Calculations on a neutral Rh vacancy in Ta2Nb5Rh (I4/mmm) (32-atom cell) with DFT-HSE06 yield an average DOS within approximately ±0.4 eV of the Fermi level of 0.727 states/eV per atom.
With DFT-HSE06, we obtain for Ta2Rh5Ni intermetallic (Pbam) an average DOS within approximately ±0.4 eV of the Fermi level of 0.473 states/eV per atom.
Calculations on the Hg_Au defect (site 1 of 2) in La2Au3Ag intermetallic (Fmmm) (1 out of 18) with SG4 yield an average DOS within approximately ±0.4 eV of the Fermi level of 0.737 states/eV per atom.
Calculations on the neutral V_Al defect (12-fold site) in MgPtAl5 intermetallic (P4/mmm) (28-atom supercell) with DFT-PBEsol yield an average DOS within approximately ±0.4 eV of the Fermi level of 0.369 states/eV per atom.
With r2SCAN+SOC, we obtain for the scandium palladium silicide ScPd5Si (P4/mmm) an average DOS within approximately ±0.4 eV of the Fermi level of 0.194 states/eV per atom.
Calculations on Pd substituting for Co in CoAlSi (P21/m) (1 in 12) with HISS (remark: doubtful: this method may have relaxed the cell to another structure than the given one) yield an average DOS within approximately ±0.4 eV of the Fermi level of 0.256 states/eV per atom.
Calculations on the As_V defect in A15 V3Co (1 out of 24) with DFT-PBEsol yield an average DOS within approximately ±0.4 eV of the Fermi level of 1.018 states/eV per atom.
With OFR2, we obtain for Rh2CoAl3 intermetallic (P4/mmm) an average DOS within approximately ±0.4 eV of the Fermi level of 0.275 states/eV per atom, a spin polarization P close to the Fermi level of 23.72 % and a largest on-site spin moment of 0.471 μ_B.
With HISS, we obtain for the Sr_V defect in D022 VAl3 (1 out of 9) an average DOS within approximately ±0.4 eV of the Fermi level of 0.165 states/eV per atom.
Calculations on the neutral Hf_In defect in Hf2Zn3In intermetallic (Fmmm) (36-atom supercell) with vdW-DF3-opt2 yield an average DOS within approximately ±0.4 eV of the Fermi level of 0.544 states/eV per atom.
With AM05, we obtain for the neutral O_i defect in lanthanum yttrium rhodium antimonide La2YRh4Sb3 (P-4m2) (30-atom supercell) an average DOS within approximately ±0.4 eV of the Fermi level of 0.668 states/eV per atom.
Calculations on Mo10B5C (F222) (far pair) with r2SCAN+D3(BJ)-ATM yield an average DOS within approximately ±0.4 eV of the Fermi level of 0.521 states/eV per atom.
With DFT-PBEsol, we obtain for the Fe_Co defect in TaNbRu5Co intermetallic (P4/mmm) (1 out of 4) an average DOS within approximately ±0.4 eV of the Fermi level of 1.108 states/eV per atom, a spin polarization P close to the Fermi level of -0.96 % and a largest on-site spin moment of 1.796 μ_B.
Measurements on Co0.5Pd0.5 (alloy, Fm-3m) find an ordered moment of 1.97 μB (for Co, magnetic diffuse neutron scattering). Calculations on CoPd intermetallic (P3m1) with vdW-DF-C09 yield an average DOS within approximately ±0.4 eV of the Fermi level of 1.102 states/eV per atom, a spin polarization P close to the Fermi level of -51.28 % and a largest on-site spin moment of 1.820 μ_B.
With r2SCAN+rVV10, we obtain for the Ta_Hf defect in HfSnSe2Te2 (P-3m1) (1 out of 4) an average DOS within approximately ±0.4 eV of the Fermi level of 0.234 states/eV per atom.
Calculations on the neutral V_Ti defect in HfTiMoNi intermetallic (P4mm) (32-atom supercell) with DFT-PBEsol yield an average DOS within approximately ±0.4 eV of the Fermi level of 0.897 states/eV per atom.